Fe2TlSe2 (I4/mmm): theory against experiment

Lattice constant a. Calculations give 3.607 Å with DFT-PBEsol. In the lab it is 3.89 Å (X-ray diffraction).

Lattice constant c. Calculations give 15 Å with DFT-PBEsol. Experiment gives 14 Å (X-ray diffraction).